{"compound": "Pt₅RhGe₂", "space_group": "Cm, #8", "method": "LDA", "magnetic moment [μB per atom]": 0.00}
{"compound": "NiCu₈Ca₇O₁₆", "space_group": "Fmm2, #42", "method": "HSE", "magnetic moment [μB per atom]": 0.00}
{"compound": "GaSrLiN₂", "space_group": "P2₁/c, #14", "method": "r²SCAN", "volume [Å³ per atom]": 13.1, "lab value": "GaSrLiN2 (C2/m): volume 13.00 Å³/atom (diffraction)"}
{"compound": "W₁₇TiS₃₆", "space_group": "P6̄m2, #187", "method": "vdW-DF3-opt2", "magnetic moment [μB per atom]": 0.00}
{"compound": "In₃Cu₂Co", "space_group": "Cmmm, #65", "method": "r²SCAN", "density [g/cm³]": 8.21, "energy above competing phases [meV/atom]": 40, "cohesive energy [eV/atom]": 3.31, "states at Fermi level [per eV per atom]": 0.38}
{"compound": "Hf2NSe2", "space_group": "R-3m", "method": "vdW-DF-cx", "magnetic moment [μB per atom]": 0.00}
{"compound": "Bi₂Ge₂S₅", "space_group": "P3̄m1, #164", "method": "r2SCAN+rVV10", "volume [Å³ per atom]": 23.2}
{"compound": "OsPrSi", "space_group": "Pnma, #62", "method": "r²SCAN", "formation energy [eV per atom]": -0.55}
{"compound": "OsPb₂O₆", "space_group": "P4₂/mnm, #136", "method": "r²SCAN", "volume [Å³ per atom]": 15.1}
{"compound": "Rh₃Mo₂VTi₂C₄", "space_group": "P6₃/mmc, #194", "method": "r²SCAN", "remark": "the magnetic order is undecided", "magnetic moment [μB per atom]": 0.11}
{"compound": "ZnMoN2", "space_group": "P63/mmc", "system": "(10-14) surface", "method": "r²SCAN", "surface energy [J/m²]": 2.16}
{"compound": "Mn5FeCo6", "space_group": "Cmmm", "method": "r²SCAN", "density [g/cm³]": 8.26, "energy above competing phases [meV/atom]": 60, "cohesive energy [eV/atom]": 4.24, "states at Fermi level [per eV per atom]": 0.71}
{"compound": "Cu₂Te₃", "space_group": "Pmma, #51", "method": "r²SCAN", "formation energy [eV per atom]": 0.01}
{"compound": "Ba₂CsPCl₂", "space_group": "P6₃/mmc, #194", "method": "r2SCAN+rVV10", "density [g/cm³]": 3.85, "energy above competing phases [meV/atom]": 19, "cohesive energy [eV/atom]": 3.99}
{"compound": "In8Ge7O24(CO4)", "space_group": "Cm", "system": "(11-1) surface", "method": "r²SCAN", "surface energy [J/m²]": 0.97}
{"compound": "(112̄) V₂BeO₄ surface", "space_group": "P2₁/c, #14", "method": "r2SCAN+U", "surface energy [J/m²]": 1.63}
{"compound": "(105) Bi₂YO₆ surface", "space_group": "I4/mmm, #139", "method": "r2SCAN+rVV10", "remark": "perhaps lowered by a distortion", "surface energy [J/m²]": 0.82}
{"compound": "AlN", "method": "HSE", "calculated least direct gap [eV]": 5.63, "lab value": "band gap 6.2 eV (2H, 300 K)"}
{"compound": "HfY₂O₅", "space_group": "P1̄, #2", "method": "r²SCAN", "static dielectric constant": 17.7}
{"compound": "Mg₁₀Y₂CaSr₃Li₂N₁₂", "space_group": "C2/m, #12", "method": "r²SCAN", "shear modulus [GPa]": 84, "Young's modulus [GPa]": 201}
{"compound": "RbOH", "space_group": "Cmc21", "method": "r²SCAN", "density [g/cm³]": 3.61, "energy above competing phases [meV/atom]": -194, "cohesive energy [eV/atom]": 3.38, "lab value": "RbOH (P21/m): density 3.2 g/cm³ (298 K)"}
{"compound": "Y₂ON", "space_group": "R3̄m, #166", "method": "r²SCAN", "density [g/cm³]": 6.08, "energy above competing phases [meV/atom]": 27, "cohesive energy [eV/atom]": 6.56, "states at Fermi level [per eV per atom]": 0.25}
{"compound": "MnP-type PtGe", "method": "r²SCAN", "density [g/cm³]": 13.53, "energy above competing phases [meV/atom]": -32, "cohesive energy [eV/atom]": 5.24, "states at Fermi level [per eV per atom]": 0.24}
{"compound": "Pt5PbBi", "space_group": "I4/mmm", "method": "LDA", "volume [Å³ per atom]": 17.4}
{"compound": "(0001) Ti₄RhSe₈ surface", "space_group": "P3̄m1, #164", "method": "the study of adsorption in HSE06+D4 (starting from r2SCAN's structures)", "adsorption energy of H by HSE06+D4 [eV]": -0.29}
{"compound": "MgSi₁₀B₂O₂₄", "space_group": "Cm, #8", "method": "r²SCAN", "electron self-trapping energy [eV]": 0.91, "depth of the self-trapped electron's level [eV]": 2.36, "depth of the level of an electron self-trapped on Mg [eV]": 2.36}
{"compound": "Ca2Sb2O7", "space_group": "Fd-3m", "method": "r2SCAN+U", "volume [Å³ per atom]": 12.6, "lab value": "volume 12.27 Å³/atom (diffraction)"}
{"compound": "Ni4SnGe", "space_group": "Pmn21", "system": "(011) surface, no spin", "method": "r²SCAN", "surface energy [J/m²]": 1.32}
{"compound": "W₃Te₄", "space_group": "R3̄, #148", "method": "r2SCAN+rVV10", "magnetic moment [μB per atom]": 0.00}
{"compound": "CeCmO₄", "space_group": "I4₁/amd, #141", "method": "r²SCAN", "largest atomic moment [μB]": 5.79, "magnetisation [T]": 0.00, "lead of parallel spins over the best other order [meV per magnetic atom]": -28}
{"compound": "Hf₅Ge₂B₈", "space_group": "P6̄m2, #187", "method": "GGA-PBEsol", "volume [Å³ per atom]": 11.6}
{"compound": "(001) BiNiLa₂ surface", "space_group": "Pnma, #62", "system": "non-spin-polarized", "method": "GGA-PBEsol", "surface energy [J/m²]": 0.84}